DFT results

GeSi10C (P3m1), -3% biaxial strain in the (0001) plane by LAK → V/N 18.1 Å³ per atom
orthorhombic TaNbAu8 (Cmmm) by PET-OMAD-S (machine-learned potential) → V/N 17.0 Å³ per atom
zinc-blende MgSe (F-43m) by r²SCAN → V/N 26.3 Å³ per atom
rock salt InAs, -1.5% uniaxial deformation along [110] by HISS → V/N 22.4 Å³ per atom [measured: unstrained InAs (F-43m): volume = 27.79 Å³/atom (diffraction)]
tetragonal LaPtGe3 (I4mm) by r²SCAN+SOC → V/N 20.3 Å³ per atom
rhombohedral Zr5Si (R32) by HSE → V/N 21.4 Å³ per atom
orthorhombic InAl3P2Sb2 (Cmm2) by PET-OMAD-S (machine-learned potential) → V/N 25.6 Å³ per atom
hexagonal MoP, biaxially strained by +3% in the (11-20) plane by GGA-PBEsol → V/N 14.7 Å³ per atom [measured: unstrained MoP (P-6m2): volume = 14.35 Å³/atom (diffraction)]